With HSE, we obtain for ScAgSe2 (P-3m1) (biaxially strained by +1.5% in the (10-10) plane) a volume per atom of 22.3 Å^3/atom. With HSE, we obtain for LaPd4Ag (F-43m) an incompressibility of 117 GPa. With RS-DDH, we obtain for YBrClI (P-1) (uniaxial strain ε = +1% along [010]) a computed E_gap of 4.24 eV. Calculations on Lu2CN2O2 (P63/mmc) with GGA-PBEsol yield an average electron effective mass of 0.62 mₑ. Calculations on BeZn3Te3S (R3m) with LDA yield an average electron effective mass of 0.24 mₑ. Calculations on ScAlPAs (Cm) with PET-OMat-S+D3(BJ) (machine-learned potential) yield a volume per atom of 19.7 Å^3/atom. Calculations on GaBN2 (P-4m2) (+2% uniaxial deformation along [110], cell otherwise fixed) with HSE (remark: doubtful: the result may have an error that comes from the set-up or the analysis) yield an average electron effective mass of 0.44 mₑ. Calculations on Cu7Ag2 (P-31m) (sheared by +3% between the [0001] and [1-100] axes) with r²SCAN yield an average nearest-neighbor distance ⟨dNN⟩ of 2.523 Å, a d_min(Cu–first shell) of 2.458 Å and a maximum first-shell Cu–neighbour separation r_max of 2.715 Å. Calculations on Pd4In3 (R-3) (uniaxial strain ε = +1.5% along [1-100]) with r2SCAN+D3(BJ)-ATM yield a computed E_gap of 0.00 eV. With r²SCAN, we obtain for Cd2Mg2SeTe3 (P3m1) a mh* (harmonic average over directions) of 0.363 mₑ. Calculations on MgNi8 (I4/mmm) (no spin) with GGA-PBEsol yield a computed E_gap of 0.00 eV. With r²SCAN, we obtain for BaPdSn2 (Pnma) a mass density of 7.369 g/cm3, an average nearest-neighbor distance ⟨dNN⟩ of 2.924 Å, an a-axis length of 8.904 Å, a length of lattice vector b of 7.498 Å, a c of 6.497 Å and a d_min(Pd–any atom) of 2.790 Å. Calculations on Mn3Ag2 (I4/mmm) with GGA-PBEsol (remark: doubtful) yield an E_form of 0.22 eV atom⁻¹. Calculations on C6H7ClO3 (P1) with rVV10 yield a volume per atom of 9.2 Å^3/atom. With HSE12s, we obtain for TiFe6Ge4Si2 (P6/mmm) a computed E_gap of 0.00 eV. With WC, we obtain for PtNi4 (I4/m) (biaxially strained by +2.4% in the (001) plane) an average DOS within approximately ±0.2 eV of the Fermi level of 1.526 states/eV per atom, a spin polarization near the Fermi level of -72.86 % and a maximum site-projected spin moment of 0.667 μB. Calculations on Ba6TiO8 (Fm-3m) with SevenNet-l3i5 (machine-learned potential) yield a GH of 39.58 GPa, an E_VRH of 100.3 GPa, a second-order elastic constant C11 of 127.2 GPa, a second-order elastic constant C12 of 44.04 GPa, a second-order elastic constant C44 of 38.29 GPa and a Poisson's ratio from the Hill-averaged bulk and shear moduli of 0.267. Calculations on KOsOCl4 (C2/m) (uniaxial strain ε = +0.8% along [010]) with r2SCAN+D3(BJ) yield a volume per atom of 22.1 Å^3/atom. Calculations on Au2SnBi (P-6m2) with PET-OMat-S (machine-learned potential) (remark: without LO-TO splitting) yield a highest-frequency Γ mode without LO–TO splitting of 140 cm⁻¹. In experiments on Cr2TeO6 (P42/mnm), the ordered moment is 2.45 μB (powder, for Cr, 4.2 K, neutron diffraction). With WC, we obtain for inverse trirutile Cr2TeO6 (in the ferromagnetic phase) a maximum site-projected spin moment of 2.352 μB. With r²SCAN, we obtain for TaNbV2S6 (R3) a computed E_gap of 0.00 eV. Calculations on W5Mo7 (P2/m) (biaxially strained by +2% in the (001) plane) with r²SCAN (remark: doubtful: two programs disagree under PBEsol) yield an extinction coefficient at 589 nm of 3.579 and an extinction coefficient at 193 nm of 3.350. Calculations on ZrWTi2Si4 (Pmmm) with r²SCAN yield an average DOS within approximately ±0.2 eV of the Fermi level of 0.575 states/eV per atom. Calculations on AgHgF5 (C2/m) (at the lattice parameters of CuHgF5) with GGA-PBEsol yield an average DOS within approximately ±0.2 eV of the Fermi level of 0.514 states/eV per atom. Calculations on Li2CdSn (Fm-3m) with GGA-PBEsol yield a second-order elastic constant C44 of 43.67 GPa and a Poisson's ratio from the Hill-averaged bulk and shear moduli of 0.290. With PBEsol+SOC, we obtain for Ag2CoAu9 (C2/m) an average DOS within approximately ±0.4 eV of the Fermi level of 0.543 states/eV per atom, a maximum site-projected spin moment of 1.779 μB and a highest atom-resolved orbital moment mL in absolute value of 0.107 μB. With AM05, we obtain for AuVF6 (R-3) a computed E_gap of 0.92 eV. Calculations on Hg7Se5Te2 (R3m) (biaxially strained by +1.5% in the (0001) plane, cell otherwise fixed) with r²SCAN yield an energy difference ΔE with respect to the unstrained lattice of 4.356 meV/atom and an average in-plane stress (tensile positive) of 1.474 GPa. With HISS, we obtain for HgAt2 (I-42d) a ΘD (elastic) of 68.95 K. Calculations on Hf2ZrW3N6 (P-62m) with GGA-PBEsol yield a computed E_gap of 0.00 eV. Experiment gives Ag2Mo2O7 (P-1) a volume of 13.36 Å³/atom (diffraction). Calculations on triclinic Ag2Mo2O7 with HSE yield a volume per atom of 14.3 Å^3/atom. With r²SCAN, we obtain for Cu2AlInO4 (R-3m) (at the lattice parameters of Cu2InGaO4) (remark: doubtful) a mh* (harmonic average over directions) of 3.656 mₑ.